First-principles data

According to HSE, Ga4MnRu3 (P4/mmm, No. 123) (remark: doubtful) has a V/N of 14 Å3/atom.

According to r²SCAN, Al2Nb2C3 (C2/m) has a V/N of 12 Å3/atom.

At the r²SCAN level, UNi5 (F-43m) (+3% biaxial strain in the (001) plane) shows a V/N of 13 Å3/atom.

At the SevenNet-l3i5 (machine-learned potential) level, CoPd2Pt2 (I4/mmm, No. 139) (at 5 GPa) shows a V/N of 14 Å3/atom.

When unstrained Sr2Nb2O7 (Cmc21) is measured, the volume is 13.58 Å³/atom (diffraction). According to PET-OMAD-S (machine-learned potential), layered perovskite strontium pyroniobate (Cmc2_1, No. 36) (-4.5% biaxial strain in the (001) plane) has a V/N of 13 Å3/atom.

According to PET-MAD-S 1.6 (machine-learned potential), As3S4SbTe2 (Cm, No. 8) has a V/N of 32 Å3/atom.

At the GGA-PBEsol level, K2MgSSe3Zr (Pm, No. 6) shows a V/N of 25 Å3/atom.

Experimentally, Se (P21/c) at ambient pressure has a volume of 29.81 Å³/atom (299 K, diffraction). According to r2SCAN+D3(BJ), Se (P-1) (at 1 GPa) has a V/N of 29 Å3/atom.